Simulation summary

the barium strontium hafnium oxide BaSrHf2O6 [P4/mmm] (+2.4% [001] uniaxial strain) was studied in PET-OMAD-S (machine-learned potential), where its mean atomic volume equals 14.2 Å^3/atom.
Within PBEsol, a two-dimensional (2D) nanosheet of ordered GaTe0.5Se0.5 is found to have a lowest zone-center optical phonon frequency (negative if imaginary) of 47.92 cm-1.
the hafnium ruthenium nitride HfRuN2 [P4/mmm] was studied in RPBE, where its density of states N(E) averaged over approximately E_F ± 0.2 eV equals 0.693 states/eV per atom, its average Fermi velocity equals 3.241 10⁵ m/s, its electron spin polarization in an energy window around E_F equals -40.83 % and its highest spin magnetic moment among all atomic sites equals 0.458 μB.
Y2CoAsO7 [Imma] was studied in PBE+U, where its cell parameter a equals 6.979 angstrom, its b equals 7.245 angstrom and its c-axis lattice parameter equals 10.06 angstrom.
the zirconium chloride ZrCl4 [P2/c] (-1.5% [010] uniaxial strain) was studied in MACE-MPA-0+D3(BJ) (machine-learned potential), where its E_strained − E_unstrained equals 0.371 meV per atom and its applied uniaxial stress (σ > 0 for tension) equals -0.284 GPa.
Within PBEsol, InSbPAs [Pmm2] (-0.75% (010) biaxial strain) is found to have a cell parameter a of 3.951 angstrom, a b of 5.561 angstrom, a c-axis lattice parameter of 4.037 angstrom, a ρ of 6.412 g/cc, a ⟨d_NN⟩ of 2.715 angstrom and a distance from phosphorus to the closest atom in its first coordination shell of 2.731 angstrom.
ordered GaP0.25As0.75 [Pc] (biaxially strained by +3% in the (010) plane, cell otherwise fixed) was studied in PET-OMat-S (machine-learned potential), where its E_strained − E_unstrained equals 18.98 meV per atom and its direction-averaged in-plane stress σ_ip (positive for tension) equals 4.091 GPa.
Within PBEsol, the Cu-Zn compound Cu7Zn [P2/m] (-1% [100] uniaxial strain) (remark: doubtful) is found to have an E_strained − E_unstrained of 0.603 meV per atom.
Within PBEsol+U, the lead chromium oxide PbCrO2 [P4/mmm] (remark: doubtful) is found to have an electron band mass of 1.47 m₀.
FeNiSbCl [P3m1] was studied in PBEsol, where its density of states N(E) averaged over approximately E_F ± 0.2 eV equals 0.649 states/eV per atom, its average Fermi velocity equals 1.795 10⁵ m/s, its electron spin polarization in an energy window around E_F equals -0.74 % and its highest spin magnetic moment among all atomic sites equals 2.524 μB.
Within GFN1-xTB (tight binding), the calcium titanium sulfide CaTi2S4 [C2/m] (remark: doubtful: it relaxed to a cell whose proportions differ from the given one's by over 8%) is found to have a density of states N(E) averaged over approximately E_F ± 0.2 eV of 2.033 states/eV per atom and an energy relative to the P2/m phase of 32.04 meV per atom.
the yttrium scandium nitride YSc2N3 [P21/m] was studied in PET-OMAD-S (machine-learned potential), where its bulk modulus equals 186 GPa.
TaSbBr [R3m] (pressurized to 1 GPa) was studied in rev-vdW-DF2, where its cell parameter a equals 3.251 angstrom, its c-axis lattice parameter equals 45.39 angstrom, its ρ equals 9.172 g/cc, its ⟨d_NN⟩ equals 2.796 angstrom and its mean bond length between the Sb site and its 3 nearest neighbours equals 2.917 angstrom.
Within PBE, the Cu-In compound Cu2In [P63/mmc] (lattice parameters set to Au2In values) is found to have a ⟨d_NN⟩ of 2.834 angstrom and a mean first-shell distance ⟨R⟩ for the Cu site of 3.070 angstrom.
HfTi3Si2Ge2 [Pm] was studied in revPBE (remark: doubtful: it includes the strain energy of another functional's geometry), where its ΔH_f equals -0.65 eV/atom.
the Sc-La compound Sc3La [Fm-3m] was studied in r2SCAN, where its ΔH_f equals 0.07 eV/atom.
A sheet of TiS2 (on the lattice of TiSe2) was studied in LDA (remark: without LO-TO splitting), where its highest-frequency Γ mode without LO–TO splitting equals 349 cm-1.
Within PBE+D3(BJ), WNb3S7Se [P3m1] (+0.5% (0001) biaxial strain) is found to have a cell parameter a of 3.292 angstrom, a c-axis lattice parameter of 24.09 angstrom, a ρ of 5.625 g/cc, a ⟨d_NN⟩ of 2.463 angstrom, a distance from sulfur to the closest atom in its first coordination shell of 2.436 angstrom and a longest S bond length in the first coordination shell of 2.465 angstrom.
the tantalum niobium tungsten carbide Ta2Nb2WC5 [Imm2] was studied in PBE, where its ρ equals 11.86 g/cc, its ⟨d_NN⟩ equals 2.218 angstrom, its cell parameter a equals 3.153 angstrom, its b equals 4.454 angstrom, its c-axis lattice parameter equals 15.79 angstrom and its mean bond length between the W site and its 6 nearest neighbours equals 2.217 angstrom.
Within PBEsol, WReS6 [P4/m] is found to have a mean atomic volume of 20.3 Å^3/atom.
Mg6CdZnSe8 [Cmmm] (+1% biaxial strain in the (100) plane) was studied in HSE06@PBE, where its computed band gap equals 1.00 eV.
wurtzite GaSb [P63mc] was studied in PBEsol, where its mean atomic volume equals 28.6 Å^3/atom.
Bi-II was studied in SevenNet-l3i5 (machine-learned potential), where its mean atomic volume equals 34.1 Å^3/atom. Measurements on Bi (R-3m) find a volume of 35.38 Å³/atom (diffraction).
rhodochrosite (MnCO3) (+1% (10-10) biaxial strain) was studied in PBEsol, where its highest spin magnetic moment among all atomic sites equals 4.458 μB, its E_strained − E_unstrained equals 0.964 meV per atom and its direction-averaged in-plane stress σ_ip (positive for tension) equals 1.628 GPa. Measurements on unstrained MnCO3 (calcite, R-3c) find an ordered moment of 5 μB (for Mn).
TiVGe2Si2 [F222] (lattice parameters set to TiTaGe2Si2 values) was studied in vdW-DF, where its density of states N(E) averaged over approximately E_F ± 0.2 eV equals 0.484 states/eV per atom.
RbKPb2I6 [P4/mmm] was studied in PBE, where its mean atomic volume equals 52.6 Å^3/atom.
Within WC, ε-Fe2N-type W2C (-0.75% (0001) biaxial strain) is found to have a density of states N(E) averaged over approximately E_F ± 0.2 eV of 0.584 states/eV per atom.
the Pt-Ni-Al compound PtNi3Al4 [R3] (+1% [0001] uniaxial strain) was studied in PW91, where its density of states N(E) averaged over approximately E_F ± 0.2 eV equals 0.261 states/eV per atom.
Cd5ZnS5Se [P3m1] (pressurized to 1 GPa) was studied in HSE06@PBE, where its computed band gap equals 1.57 eV.
Within r²SCAN+rVV10, Pb2SSe [Amm2] is found to have a computed minimum vertical band gap of 1.252 eV. Experimentally, PbS0.5Se0.5 (alloy, Fm-3m) has a band gap of 0.33 eV (300 K).
W3MoGe2Si6 [C2/m] (-1% (100) biaxial strain) was studied in PET-OMat-S (machine-learned potential), where its mean atomic volume equals 13.9 Å^3/atom.
Within PBEsol, PbHgSSe [P3m1] (lattice parameters set to CdHgSSe values) is found to have a ⟨d_NN⟩ of 2.633 angstrom and a mean bond length between the Pb site and its 4 nearest neighbours of 2.864 angstrom.